{"formula": "AgAsBr4", "sg": "P2/m", "case": "at 1 GPa", "xc": "r2SCAN+D3(BJ)", "theoretical E_g (direct) [eV]": 1.067}
{"formula": "AlB2N3", "sg": "Cmc21, orthorhombic", "xc": "GW (G₀W₀@PBEsol)", "theoretical E_g (direct) [eV]": 6.308}
{"formula": "KLaSn2O6", "sg": "P4/mmm", "xc": "PBE", "theoretical E_g (direct) [eV]": 1.807}
{"formula": "SnSi5C6", "sg": "C2, monoclinic", "case": "biaxial ε_∥ = +1.6%, (100) plane", "xc": "PBEsol", "theoretical E_g (direct) [eV]": 1.397}
{"formula": "NaAgO", "sg": "I4/mmm", "case": "started as I-4m2", "xc": "LDA", "theoretical E_g (direct) [eV]": 1.434}
{"formula": "YSc6N7", "sg": "C2/m", "xc": "TPSS", "remark": "doubtful: the gap is so narrow that the bands may be crossed or inverted", "theoretical E_g (direct) [eV]": 0.705}
{"formula": "BiCuSCl2", "sg": "Cmcm, orthorhombic", "xc": "PBE+D3(BJ)", "theoretical E_g (direct) [eV]": 0.665, "expt.": "optical gap = 1.25 eV (at an unstated temperature, by diffuse reflectance, on a polycrystalline sample)"}
{"formula": "AlGa4InP6", "sg": "P3m1, trigonal", "case": "same cell size and shape as InGa4AlAs6", "xc": "r2SCANh", "theoretical E_g (direct) [eV]": 1.516}